First-principles data

ordered Rb0.5NaLi1.5P [R-3m, no. 166]; r2SCAN; cell volume per atom: 23.3 Å3/atom
L21 InNi2U; HISS; cell volume per atom: 17.2 Å3/atom
ordered HgPbS0.5Se1.5 [P3m1, no. 156]; SOGGA11; cell volume per atom: 36.6 Å3/atom
Fe7Pd [I4/mmm]; PBEsol; cell volume per atom: 11.7 Å3/atom
cubic CTi, under uniaxial strain of +0.5% in the [110] direction; MEAM (force field); cell volume per atom: 10.8 Å3/atom; vs experiment: unstrained CTi (Fm-3m): volume = 10.13 Å³/atom (diffraction)
C3Ta2Zr2 [C2/m, no. 12]; r2SCAN; cell volume per atom: 13.7 Å3/atom
Mn2S4Ti [Cm, no. 8], (001) plane strained biaxially by +1.6%; PBEsol; cell volume per atom: 14.6 Å3/atom
AuPd3Y2 [P4mm, no. 99], under uniaxial strain of +0.5% in the [100] direction; HSE06; cell volume per atom: 19.7 Å3/atom